cubic B6 Co20 W3 (space group Fm-3m) was studied in GGA-PBE, where its net magnetic moment equals 0.4 μB per atom.

monoclinic Co1 Cr1 F7 Sr1 (space group C2) was studied in PBE+U, where its largest spin moment on one atom equals 2.910 μB.

KI (space group Fm-3m) (at 4 GPa) was studied in r²SCAN, where its computed band gap equals 5.0 eV. Measurements on KI (Fm-3m) at ambient pressure find a band gap of 6.3 eV.

Within PBE+D3(BJ), hexagonal Mo1 S2 Se2 W1 (space group P-6m2) (+1% biaxial strain in (0001), no Poisson relaxation) is found to have a computed band gap of 0.7 eV. Experiment gives Mo1 S2 Se2 W1 (alloy, P63/mmc) an optical gap of 1.74 eV (nanostructure, UV-Vis absorbance).

tetragonal Ge2 O6 Sn1 Ti1 (space group P4mm) was studied in r²SCAN (remark: doubtful: it includes the strain energy of another functional's geometry), where its formation energy equals -1.8 eV per atom.

Within SevenNet-0 (machine-learned potential), MgMn5S3Se3 (space group P3m1) is found to have a volume of 24 Å³ per atom.

Within r²SCAN0, trigonal Ga1 In2 N3 (space group P3m1) is found to have a computed smallest direct gap of 1.854 eV.

orthorhombic ordered Ta0.75Nb0.25Ge (space group Pmmm) was studied in revTPSS (remark: doubtful: it includes the strain energy of another functional's geometry), where its formation energy equals 0.0 eV per atom.

Within optB88-vdW, PdSe2 (space group Pa-3) is found to have a density of states within about 0.4 eV of the Fermi level of 0.567 states/eV per atom.

A sheet of Bi2Br3I3 (+2.4% uniaxial strain in its plane, at right angles to a shortest lattice vector) was studied in GGA-PBE (remark: doubtful), where its electron affinity equals 4.1 eV.

trigonal Bi1 Sb1 Te3 (space group P3m1) (2 GPa) was studied in rev-vdW-DF2 (remark: doubtful: the gap is so narrow that the bands may be crossed or inverted), where its computed smallest direct gap equals 0.046 eV.

Within GGA-PBEsol, monoclinic S1 Se5 Sn5 Zn1 (space group Pm) (remark: doubtful) is found to have a mean electron effective mass of 0.40 electron masses.